Calculated properties

Within DFT-PBEsol, magnesium silicon phosphide in Pna2<sub>1</sub>, no. 33 is found to have a formation energy from the elements of -0.41 eV per atom.
Within DFT-PBEsol, YGa<sub>2</sub> in P6/mmm, no. 191 (under uniaxial strain of +1.5% in the [0001] direction) is found to have an average volume per atom of 20.4 Å3/atom. Measurements on unstrained YGa2 (P6/mmm) find a volume of 21.05 Å³/atom (diffraction).
Within DFT (r2SCAN), GeSi5N8 in I-4 (remark: doubtful) is found to have a directionally averaged hole effective mass (harmonic mean) of 1.408 m0.
Within vdW-DF-cx, HfSi<sub>5</sub>N<sub>8</sub> in Pm, no. 6 (remark: doubtful: it includes the strain energy of another functional's geometry) is found to have a formation energy from the elements of -1.19 eV per atom.
Al<sub>2</sub>InN<sub>3</sub> in Immm, no. 71 (in the unit cell of Sc<sub>2</sub>InN<sub>3</sub>) was studied in DFT-PBE, where its computed band gap equals 1.18 eV.
Ga<sub>3</sub>B<sub>3</sub>N<sub>5</sub>As in P3m1, no. 156 (at 0.5 GPa) was studied in r2SCAN+rVV10, where its computed band gap equals 0.00 eV.
Within PET-OMAD-S (machine-learned potential), In<sub>2</sub>GaSe<sub>3</sub> in P-3m1, no. 164 is found to have an average volume per atom of 23.3 Å3/atom.
Within DFT-PBEsol, GaAlO<sub>3</sub> in R3, no. 146 is found to have an energy relative to the R32 ordering with 71% unlike pairs of -4.313 meV/atom.
Si<sub>3</sub>C in R3m, no. 160 (under uniaxial strain of -1% in the [0001] direction) was studied in Tersoff (force field), where its average volume per atom equals 14.4 Å3/atom.
Within PBE+U, spherocobaltite (cobalt carbonate) is found to have an average volume per atom of 9.6 Å3/atom. Experiment gives it a volume of 9.37 Å³/atom (diffraction).
Within DFT-PBE, InGaAlSb<sub>3</sub> in P3m1, no. 156 is found to have an average volume per atom of 32.4 Å3/atom.
Within GFN1-xTB (tight binding), bronze-phase titanium dioxide (under uniaxial strain of -1% in the [010] direction) is found to have a strain energy per atom of 0.593 meV/atom and a σ (uniaxial, tension positive) of -1.792 GPa.